First-principles data

We ran LDA on a sheet of GeO [Imm2] (1 layer) and found that its direction-averaged hole mass m_h (harmonic mean) is 2.763 m0.
We ran HSE on YScCSe(11-20) surface [No. 160] (7.1 Å film) and found that its CBM depth below vacuum is 2.4 eV.
In experiments on undoped YNbO4 (C2/c), the band gap is 4.4 eV (transmittance). When C substituting for O (4-fold site) in fergusonite YNbO4 [C2/c] (1 in 16) is calculated with r2SCAN+rVV10, the calculated max. energy gap near E_F is 1.352 eV and the calculated energy separation between the highest filled and lowest empty states is 1.352 eV.
We ran vdW-DF3-opt2 on Y3Cu4Zn2(010) surface [No. 12] (8.5 Å film) (remark: doubtful: it includes the strain energy of another functional's geometry) and found that its surface energy is 1.4 J/m2.
We ran r²SCAN on HfTi2C2N(11-20) surface [No. 156] (9.3 Å film) and found that its density of electronic states g(E) within roughly 0.2 eV on either side of the Fermi level is 0.335 states/eV per atom.
We ran PET-OMat-S (machine-learned potential) on Zr2CrN3 [No. 71] and found that its heat of formation is -1.3 eV/atom.
We ran r²SCAN on Cu2AgAsS4 [No. 5] and found that its volume is 20 Å³ per atom.
We ran r²SCAN on Ni2ZrGe2 [No. 139] and found that its heat of formation is -0.6 eV/atom.
When MgPb2SnSe4(010) surface [No. 12] (8.3 Å film) is calculated with HSE, the calculated minimum direct band gap is 1.831 eV.
When Ca4Mg2As2BiSb [Cm] is calculated with r2SCAN0, the calculated band gap is 2.5 eV.
We ran r²SCAN on a neutral B interstitial in Nb7Au [P4/mmm] (32-atom cell) and found that its density of electronic states g(E) within roughly 0.4 eV on either side of the Fermi level is 0.821 states/eV per atom.
When In(Mg) (site 2 of 4) in ordered Mg0.875Zn0.125O [No. 166] (4.76% In) is calculated with MS1, the calculated energy separation between the highest filled and lowest empty states is 0.000 eV.